First-principles data

When Cd4Hg2S3Se3 [P3m1] is calculated with MACE-MPA-0 (machine-learned potential), the shear modulus (Hill average) is 13.47 GPa, the Young's modulus (Hill average) is 36.64 GPa, the elastic constant C11 is 61.09 GPa, the elastic constant C12 is 36.85 GPa, the elastic constant C13 is 30.22 GPa and the elastic constant C33 is 77.06 GPa. We ran PET-MAD-S 1.6 (machine-learned potential) on Ba2Na2CS [P-6m2] and found that its lowest optical phonon at the zone centre (negative if imaginary) is -65.13 cm⁻¹. We ran MACE-MPA-0 (machine-learned potential) on α-beryllium sulfate (-2% uniaxial strain parallel to [110]) and found that its energy relative to the unstrained cell is 0.764 meV/atom and its uniaxial stress, positive in tension is -0.953 GPa. When GaAl₂ [I4/mmm] is calculated with LAK, the mean Fermi velocity is 14.05 10⁵ m/s. When cubic aluminum arsenide (under 4 GPa) is calculated with PBE, the volume is 22.4 Å³/atom. Experimentally, AlAs (F-43m) at ambient pressure has a volume of 22.67 Å³/atom (diffraction). We ran LDA on TiNbAlC [P6̄m2] (+1.6% (0001) biaxial strain) and found that its volume is 13.9 Å³/atom. When ZrSiO4 [I41/amd] (-0.75% uniaxial strain along [001]) is calculated with PBE0@PBE, the calculated smallest direct gap is 7.959 eV. We ran LDA on Ga2AlN3 [Cmc21] and found that its hole mass (harmonic mean over directions) is 0.541 m_e. We ran MACE-MPA-0 (machine-learned potential) on MnCoFe6 [Pmm2] and found that its shear modulus (Hill average) is 62.45 GPa and its Young's modulus (Hill average) is 149.2 GPa. We ran r2SCAN on hafnium silicate [Cmmm] and found that its calculated band gap is 2.46 eV. As measured, HfSiO4 (amorphous) has a band gap of 6.0 eV. When CaNi₂Si₂ [I4/mmm] is calculated with PET-OMat-S (machine-learned potential), the volume is 15.3 Å³/atom. We ran PBEsol on Mg2ZnO3 [P-3m1] (+3% biaxial strain in the (0001) plane) and found that its lowest optical phonon at the zone centre (negative if imaginary) is 126.3 cm⁻¹, its mean electronic relative permittivity is 3.828, its long-wavelength refractive index (mean over directions) is 1.956 and its birefringence (extraordinary less ordinary index) is -0.041.